formula	space group	case	functional	remark	calculated band-gap energy [eV]	measured
ordered Mg₀.₅Cd₀.₅S	R3̄m, no. 166	under uniaxial strain of -2.4% in the [112̄0] direction	HSE06@PBE	-	2.23	-
ordered Cs₀.₅K₀.₅Cl	R3̄m, no. 166	biaxial ε_∥ = +0.5%, (0001) plane	DFT (PBE)	-	4.85	-
Bi₂Se₂Te	-	2D sheet	DFT (PBE)	-	1.09	-
2H delafossite copper indium oxide	-	-	GW (G0W0@PBE)	-	1.47	-
IrCo	R3̄m, no. 166	in the unit cell of CoFe	DFT (LDA)	-	0.00	-
PtW	Pmma, no. 51	(100) in-plane biaxial strain of -3%, no out-of-plane cell relaxation	DFT (r2SCAN)	-	0.00	-
ordered GeS₁.₇₅Se₀.₂₅	R3m, no. 160	-	GW (G0W0@PBE)	doubtful: the step to a band edge, which was taken from another method's bands, may not hold here	0.71	-
LN-type zinc tin trioxide	-	under uniaxial strain of -2% in the [112̄0] direction	PBE0@PBE	-	3.80	unstrained ZnSnO3 (R3c): band gap 3.4 eV
NbMg₁₄Ca	P6̄m2, no. 187	biaxial ε_∥ = +0.8%, (0001) plane	DFT (PBE)	-	0.00	-
TaPb₂ScS₆	Fm3̄m, no. 225	-	hybrid DFT (HSE06)	-	0.81	-
InAlO3	R3c	+2% biaxial strain in the (0001) plane, other dimensions held	HSE06@PBE	-	3.77	-
elemental silicon	-	-	hybrid DFT (HSE06)	-	1.17	band gap 1.1 eV (diamond structure, 0 K)
InGaN2	P-4m2	-	HSE06@PBE	-	1.14	In0.5Ga0.5N (alloy, wurtzite, P63mc): band gap 1.75 eV (film, 295 K, optical absorption)
niobium gallium carbide MAX phase	P6₃/mmc, no. 194	-	AM05	-	0.00	-
NbTaO₅	Pm, no. 6	biaxial ε_∥ = +3%, (001) plane	GW (G0W0@PBE)	-	2.47	-
GaIn₃TeSe₃	P3m1, no. 156	-	hybrid DFT (HSE06)	-	0.79	-